InSn4Te2 (R3m) | r2SCAN | volume per atom: 35.5 Å³ per atom
CsAgHfSe3 (Cmcm) | r2SCAN+rVV10 | volume per atom: 27.4 Å³ per atom
K3LaF6 (Ia-3) | r2SCAN+rVV10 | volume per atom: 20.9 Å³ per atom
CaHg2O2 (P63/mmc) | r2SCAN | volume per atom: 19.6 Å³ per atom
V4C3S2 (P-3m1) | r2SCAN | volume per atom: 11.8 Å³ per atom
LaRu2Si (Cmcm) | r2SCAN+rVV10 | volume per atom: 18.9 Å³ per atom
BaGd7Sc8O15F (Cm) | r2SCAN | volume per atom: 18.0 Å³ per atom
Ba16CuAl6TaSb8S40 (Cm) | HSEsol | volume per atom: 26.7 Å³ per atom
Cu7Se4 (R-3m) | r2SCAN | volume per atom: 18.2 Å³ per atom
Ba2PdH4 (P21/c) | r2SCAN+rVV10 | volume per atom: 17.7 Å³ per atom
Rh3Al (I4/mmm) | r2SCAN | volume per atom: 13.7 Å³ per atom
dimorphite (tetraarsenic trisulfide) | r2SCAN+rVV10 | volume per atom: 26.1 Å³ per atom [measured: volume 26.28 Å³/atom (diffraction)]
Ti3PtN (Pm-3m) | r2SCAN | volume per atom: 13.6 Å³ per atom
AgZn2AlTe4 (P-42m) | r2SCAN+rVV10 | volume per atom: 29.2 Å³ per atom
Ba2BiInO6 (Fm-3m) | r2SCAN | volume per atom: 15.2 Å³ per atom
Hf16Ni31InAl16 (I-4m2) | r2SCAN | volume per atom: 14.0 Å³ per atom